HSE gives WHgO3F2 in No. 11 a calculated least direct gap of 5.10 eV, a calculated band gap with spin-orbit coupling of 4.69 eV and a calculated least direct gap with spin-orbit coupling of 4.96 eV.
HSE predicts that MnCu2Cl6 in No. 14 has a calculated least direct gap of 1.62 eV.
r2SCAN+U gives NiAgF3 in No. 167 a calculated least direct gap of 2.73 eV.
HSE gives SrAgRb2Cl5 in No. 36 a calculated least direct gap of 4.60 eV and a calculated band gap with spin-orbit coupling of 4.54 eV.
HSE predicts that Cs3Ce2AcS6 in C2/m has a calculated least direct gap of 3.01 eV.
r2SCAN+rVV10 gives InBa3P3 in No. 64 a calculated least direct gap of 0.89 eV.
HSE predicts that SrPdGeO5 in C2/c has a calculated least direct gap of 1.50 eV, a calculated band gap with spin-orbit coupling of 1.46 eV and a calculated least direct gap with spin-orbit coupling of 1.52 eV.
HSE predicts that CaKSbI6 in No. 149 has a calculated least direct gap of 3.14 eV, a calculated band gap with spin-orbit coupling of 2.74 eV and a calculated least direct gap with spin-orbit coupling of 2.77 eV.
When HgAg2I4 (I-4) is measured, the band gap is 2.45 eV (nanostructure, diffuse reflectance). HSE predicts that tetragonal HgAg2I4 has a calculated least direct gap of 2.20 eV, a calculated band gap with spin-orbit coupling of 1.90 eV and a calculated least direct gap with spin-orbit coupling of 1.90 eV.
r2SCAN+U gives MnP4O11 in No. 2 a calculated least direct gap of 4.17 eV.
HSE gives BaK4Br6 in No. 63 a calculated least direct gap of 5.51 eV, a calculated band gap with spin-orbit coupling of 5.39 eV and a calculated least direct gap with spin-orbit coupling of 5.39 eV.
HSE predicts that NiAgNa2F6 in No. 14 has a calculated least direct gap of 2.04 eV.
HSE gives C5H4N2O3S2 in P-1 a calculated least direct gap of 3.27 eV and a calculated band gap with spin-orbit coupling of 3.04 eV.
HSE predicts that HfNa2Te3 in No. 12 has a calculated least direct gap of 1.76 eV, a calculated band gap with spin-orbit coupling of 1.24 eV and a calculated least direct gap with spin-orbit coupling of 1.67 eV.
HSE gives V3AsTe3 in No. 176 a calculated least direct gap of 0.27 eV.
HSE predicts that CaRe2O8 in P-3m1 has a calculated least direct gap of 5.52 eV, a calculated band gap with spin-orbit coupling of 5.45 eV and a calculated least direct gap with spin-orbit coupling of 5.51 eV.